Computed values

* O₅Os₂P (#141), ε_[001] = -3%, uniaxial: GGA-PBEsol (remark: doubtful) strain energy Es 4.588 meV/atom
* AuGaNiPd₃ (#187): PET-OMat-S (machine-learned potential) elastic stiffness constant C11 228.0 GPa, elastic stiffness constant C12 150.9 GPa, elastic stiffness constant C13 85.94 GPa, elastic stiffness constant C33 281.0 GPa, elastic stiffness constant C44 -1.41 GPa
* BaAl2NbO6 (I-42m), at 6 GPa: BLYP average DOS within approximately ±0.2 eV of the Fermi level 0.561 states/eV per atom
* SiC (silicon carbide) (#156), ε_[11̄00] = +1%, uniaxial: r²SCAN average electron effective mass 0.35 m_e; vs lab value: unstrained SiC (phase not stated): electron mass = 0.6 m_e
* AgSnY (#186), (0001) biaxial strain, ε = +3.6%: GGA-PBEsol average volume per atom 24.0 Å³ per atom
* BaTeWO6 (P3): r²SCAN bulk elastic modulus 48 GPa
* LaCoO₃ (lanthanum cobaltite) (#167), (0001) biaxial strain, ε = +0.5%: DFT-LDA average DOS within approximately ±0.2 eV of the Fermi level 0.653 states/eV per atom
* Ge₁₂PbSn₃ (#156), ε_[112̄0] = +0.5%, uniaxial: r²SCAN average volume per atom 26.2 Å³ per atom
* SrSi6 (P4/mmm): rMS-RPBEl heat of formation 0.33 eV atom⁻¹
* La8Cu2Ag (C2/m), -2.4% biaxial strain in the (010) plane: TPSS theoretical band gap Eg 0.00 eV
* C₂H₅F₆N₂Bi (#14): r2SCAN+D4 (remark: without LO-TO splitting) maximum zone-center phonon frequency (no LO-TO splitting) 3410 cm^-1
* ScZn3AlO6 (R3m), at 1.5 GPa: DFT-LDA average electron effective mass 0.34 m_e
* Sr2PbS3 (Immm): MACE-MPA-0 (machine-learned potential) average volume per atom 27.6 Å³ per atom
* Fe3Ir2Ni5 (P3m1): GGA-PBEsol a-axis length 2.575 Å, lattice parameter c 20.16 Å, theoretical density 12.13 g/cm³, ⟨dNN⟩ 2.475 Å, shortest Ni nearest-neighbour distance 2.433 Å, maximum distance from Ni to its first-shell neighbors 2.575 Å
* C₅Ti₃W₂ (#166): RPA@r2SCAN heat of formation -0.52 eV atom⁻¹
* AlFe₃InSi₃ (#2), (001) biaxial strain, ε = -2%: HSE a-axis length 4.475 Å, unit-cell parameter b 6.284 Å, lattice parameter c 7.673 Å, theoretical density 6.677 g/cm³, ⟨dNN⟩ 2.286 Å, shortest Fe nearest-neighbour distance 2.196 Å
* DyPtSb (#119), ε_[001] = +2%, uniaxial: GGA-PBEsol total magnetic moment per atom 0.00 μ_B/atom
* Cd2PtSn (Cmc21), -0.5% uniaxial strain along [001]: GGA-PBEsol average volume per atom 20.2 Å³ per atom
* Fe₄Ni₃ (#139): PBEsol+DMFT largest persistent d-electron local moment in the paramagnet 2.023 Bohr magnetons, largest instantaneous d-electron local moment 2.501 Bohr magnetons
* CuAu-type NiPt: GGA-PBEsol a-axis length 2.679 Å, lattice parameter c 3.576 Å, theoretical density 16.41 g/cm³, ⟨dNN⟩ 2.605 Å, shortest Ni nearest-neighbour distance 2.605 Å, maximum distance from Ni to its first-shell neighbors 2.679 Å
* S₂ScSr (#166), lattice fixed to that of CaScS₂: GGA-PBEsol elastic stiffness constant C13 89.39 GPa, elastic stiffness constant C33 171.5 GPa, elastic stiffness constant C44 95.51 GPa, Voigt-Reuss-Hill Poisson ratio ν_VRH 0.270, polycrystalline longitudinal sound velocity 6.726 km s⁻¹, polycrystalline transverse sound velocity 3.777 km s⁻¹
* Mo4Te7Se (Cm), -2.4% biaxial strain in the (100) plane: r2SCAN+rVV10 maximum distance from Te to its first-shell neighbors 2.716 Å, strain perpendicular to the (100) plane 1.311 %
* WMoSe4 (P-6m2), P-6m2 order with 0% unlike pairs: r2SCAN+D3(BJ) theoretical band gap Eg 1.05 eV; vs lab value: Mo0.5W0.5Se2 (monolayer, P63/mmc): optical gap = 1.57 eV (monolayer, 300 K, photoluminescence)
* InGaAl5Sb7 (R3m): DFT-LDA (remark: doubtful: the gap is so narrow that the bands may be inverted) direction-averaged hole mass mh (harmonic mean) 0.144 m_e